Computed values

| formula | symmetry | system | method | result | measured |
|---|---|---|---|---|---|
| Pd | Fm-3m | - | PBE | a-axis length 3.942 angstrom; mass per unit volume 11.54 g/cm3; average nearest-neighbor distance 2.787 angstrom; closest interatomic contact involving palladium 2.787 angstrom | a = 3.891 Å, density 12 g/cm³ (cubic, 293 K) |
| AlGe$_2$TaO$_6$ | P4/mmm | P = 5 GPa | PBEsol | a-axis length 3.833 angstrom; c lattice constant 7.591 angstrom; mass per unit volume 6.688 g/cm3; average nearest-neighbor distance 1.995 angstrom; shortest O–neighbor distance in the first coordination shell 1.825 angstrom; distance from O to its farthest first-shell neighbor 1.971 angstrom | - |
| BaSr2V6O18 | C222 | - | PBE+U | a-axis length 8.527 angstrom; lattice constant b 12.81 angstrom; c lattice constant 7.811 angstrom | - |
| HfWO$_5$ | Pmma | - | PBEsol | a-axis length 7.365 angstrom; lattice constant b 3.822 angstrom; c lattice constant 6.212 angstrom; mass per unit volume 8.402 g/cm3; average nearest-neighbor distance 1.915 angstrom; shortest Hf–neighbor distance in the first coordination shell 1.950 angstrom | - |
| ThRh$_2$ | P6$_3$/mmc | - | r2SCAN | a-axis length 4.704 angstrom; c lattice constant 5.927 angstrom; mass per unit volume 12.80 g/cm3; average nearest-neighbor distance 2.798 angstrom; shortest Rh–neighbor distance in the first coordination shell 2.716 angstrom; distance from Rh to its farthest first-shell neighbor 3.094 angstrom | a = 4.629, c = 5.849 Å (Ni2In type) |
| ordered In$_{0.8}$Ga$_{0.2}$P$_{0.4}$Sb$_{0.6}$ | R3m | uniaxial strain ε = +1.6% along [0001] | PBE | a-axis length 4.427 angstrom; c lattice constant 55.32 angstrom; mass per unit volume 5.074 g/cm3; average nearest-neighbor distance 2.665 angstrom; shortest Ga–neighbor distance in the first coordination shell 2.403 angstrom; distance from Ga to its farthest first-shell neighbor 2.403 angstrom | - |
| FeCoB$_2$ | Pmn2$_1$ | - | PBE | a-axis length 2.991 angstrom; lattice constant b 5.317 angstrom; c lattice constant 3.959 angstrom; mass per unit volume 7.196 g/cm3; average nearest-neighbor distance 1.960 angstrom; shortest Fe–neighbor distance in the first coordination shell 2.127 angstrom | - |
| Cu$_2$ZnSiO$_4$ | P-3m1 | - | PBE | a-axis length 2.950 angstrom; c lattice constant 11.81 angstrom; mass per unit volume 5.307 g/cm3; average nearest-neighbor distance 1.873 angstrom | - |
| TiMoN$_2$ | P6$_3$/mmc | (0001) in-plane biaxial strain of -2% | PBE | a-axis length 2.805 angstrom; c lattice constant 11.26 angstrom; mass per unit volume 7.436 g/cm3; average nearest-neighbor distance 2.136 angstrom; shortest N–neighbor distance in the first coordination shell 2.126 angstrom; distance from N to its farthest first-shell neighbor 2.166 angstrom | - |
| GeSiCSn | Pmm2 | - | PBEsol | a-axis length 3.145 angstrom; lattice constant b 4.048 angstrom; c lattice constant 5.639 angstrom; mass per unit volume 5.353 g/cm3; average nearest-neighbor distance 2.107 angstrom | - |
| stannite Cu2HgGeS4 | I-42m | +1.5% biaxial strain in the (001) plane | r2SCAN | a-axis length 5.589 angstrom; c lattice constant 10.28 angstrom; mass per unit volume 5.463 g/cm3; average nearest-neighbor distance 2.311 angstrom; shortest Hg–neighbor distance in the first coordination shell 2.585 angstrom; distance from Hg to its farthest first-shell neighbor 2.585 angstrom | unstrained Cu2HgGeS4 (low-temperature tetragonal, I-42m): density 5.5339 g/cm³ (calculated from X-ray cell); unstrained Cu2HgGeS4 (I-42m): a = 5.49 Å |
| TaWS$_3$Se | - | two-dimensional structure, uniaxial ΔL/L$_0$ = -2% along the in-plane direction orthogonal to a shortest lattice vector | PBEsol | a-axis length 3.280 angstrom; lattice constant b 5.545 angstrom; average nearest-neighbor distance 2.430 angstrom; thickness excluding van der Waals radii 3.287 angstrom; shortest W–neighbor distance in the first coordination shell 2.391 angstrom; distance from W to its farthest first-shell neighbor 2.530 angstrom | - |
| Mo2SSeTe2 | P3m1 | -1.5% biaxial strain in the (0001) plane | PBE+D3(BJ) | a-axis length 3.292 angstrom; c lattice constant 13.09 angstrom; mass per unit volume 7.543 g/cm3; average nearest-neighbor distance 2.573 angstrom; shortest Se–neighbor distance in the first coordination shell 2.539 angstrom; distance from Se to its farthest first-shell neighbor 2.539 angstrom | - |
| SnGe2SiO8 | Immm | +3% uniaxial strain along [001] | PBEsol | a-axis length 5.800 angstrom; lattice constant b 6.280 angstrom; c lattice constant 6.579 angstrom; mass per unit volume 5.821 g/cm3; average nearest-neighbor distance 1.850 angstrom; shortest Si–neighbor distance in the first coordination shell 1.757 angstrom | - |
| Ba$_2$RuNbO$_6$ | P4/mmm | uniaxial strain ε = +1% along [110] | r2SCAN | a-axis length 4.087 angstrom; c lattice constant 8.059 angstrom; mass per unit volume 6.965 g/cm3; average nearest-neighbor distance 2.163 angstrom; shortest O–neighbor distance in the first coordination shell 1.955 angstrom; distance from O to its farthest first-shell neighbor 2.075 angstrom | - |
| HfPtSi | F-43m | - | PBEsol | a-axis length 6.036 angstrom; mass per unit volume 12.13 g/cm3; average nearest-neighbor distance 2.614 angstrom | - |